β-NiZn in Pm-3m / SevenNet-0 (machine-learned potential) / heat of formation: -0.2 eV/atom
RuTeSe in Pmn2_1 / PBE / V/N: 22 Å^3/atom
GeSi5C5Sn in P3m1 / PBE / density of states within about 0.4 eV of the Fermi energy: 0.145 states/eV per atom
I-AuBr in I41/amd / PBE+D3(BJ) (remark: doubtful) / c lattice constant: 9.070 angstrom / average nearest-neighbor distance: 2.433 angstrom; vs experiment: a = 6.94, c = 9.252 Å (diffraction)
Mg3ZnCd2S3Se3 in Cm, -3% uniaxial strain along [010] / PBE / harmonic mean of the directional hole effective masses: 0.417 m0 / total energy per atom referenced to zero strain: 4.105 meV atom⁻¹ / σ_uniaxial (tensile > 0): -1.685 GPa
CaNa2ZrS4 in Pc, on the lattice of CaCu2ZrS4 / PBEsol / calculated band gap: 1.3 eV
4H diamond (C) in P6_3/mmc / WC / G_VRH: 526.2 GPa / aggregate Young's modulus Y (VRH): 1132 GPa / c11: 1185 GPa / c12: 105.6 GPa / c13: 39.91 GPa; vs experiment: C (diamond, Fd-3m): shear modulus 540 GPa, Young's modulus 1200 GPa (natural diamond)
scandium niobium hydride (ScNbH2) in Pmmm, +0.8% uniaxial strain along [100] / PBE / density of states within about 0.2 eV of the Fermi energy: 0.470 states/eV per atom / total energy per atom referenced to zero strain: 0.458 meV atom⁻¹ / σ_uniaxial (tensile > 0): 1.595 GPa